First-principles data

With DFT-PBEsol, we obtain for HfB12 in Fm-3m a formation energy of -0.20 eV per atom.
With DFT-PBEsol, we obtain for tetragonal Co6FeMn in P4/mmm a volume of 10.4 Å³ per atom.
With DFT-PBEsol, we obtain for tetragonal Ti2LaKO6 in P4/mmm a volume of 11.8 Å³ per atom.
With DFT (LDA), we obtain for orthorhombic SnO (tin monoxide) in Pmn21 a volume of 17.7 Å³ per atom. Experiment gives SnO (P4/nmm) a volume of 17.48 Å³/atom (diffraction).
With PET-OMAD-S+D3(BJ) (machine-learned potential), we obtain for MgSnN2 in I-42d a formation energy of -0.54 eV per atom.
Calculations on Ni2AgCuAl2 in Amm2 (+1.2% biaxial strain in the (001) plane) with PET-MAD-S 1.6 (machine-learned potential) yield a volume of 15.3 Å³ per atom.
Calculations on rutile titanium dioxide in P42/mnm (+1.5% biaxial strain in the (110) plane) with GW (G0W0@PBE) yield a calculated band gap of 3.14 eV. In experiments on unstrained TiO2 (rutile, P42/mnm), the band gap is 3.0 eV (direct).
With AM05, we obtain for TiTa2 in Fd-3m a magnetic moment of 0.15 μB per atom.
With SevenNet-0 (machine-learned potential), we obtain for trigonal Lu2YLaO6 in P-3m1 a volume of 15.6 Å³ per atom.
With PBE+D3(BJ), we obtain for trigonal SnTiS4 in P-3m1 (-0.8% biaxial strain in the (0001) plane) an energy relative to the unstrained cell of 1.495 meV/atom and a mean in-plane stress, positive in tension of -1.360 GPa.
With rVV10, we obtain for GeBi3InSe7 in P3m1 a hole mass (harmonic mean over directions) of 0.384 m_e.
Calculations on orthorhombic MoW3Se8 in Imm2 (+1.6% biaxial strain in the (010) plane) with DFT (r2SCAN) yield a calculated band gap of 0.91 eV.
With DFT-PBE, we obtain for Ge2STe in Pm (+1% biaxial strain in the (001) plane) a volume of 26.6 Å³ per atom.
With DFT-PBE, we obtain for bcc Fe in Im-3m a lattice constant a of 2.836 Å, a density of 8.134 g/cm³, a mean distance to the nearest neighbour of 2.456 Å, a shortest distance from Fe to its first shell of neighbours of 2.456 Å and a longest distance from Fe to its first shell of neighbours of 2.456 Å. When it is measured, a = 2.86 Å (α, bcc, 293 K) and the density is 7.86 g/cm³ (α (bcc)).
With DFT-PBEsol, we obtain for Pb2ZrTiO6 in P4mm a lowest optical phonon at the zone centre (negative if imaginary) of -32.95 cm⁻¹, a mean electronic relative permittivity of 6.736, a long-wavelength refractive index (mean over directions) of 2.595 and a birefringence (extraordinary less ordinary index) of -0.082. Experiment gives PbZr0.5Ti0.5O3 (alloy, P4mm) a refractive index of 2.54 (film, ellipsometry at 633 nm). Experiment gives PbZr0.5Ti0.5O3 (perovskite, P4mm) an electronic permittivity of 5.64 (film, spectroscopic ellipsometry).
With DFT-PBEsol, we obtain for alpha-bismuth triborate in C2 (-2.4% uniaxial strain along [001]) a calculated smallest direct gap of 4.388 eV.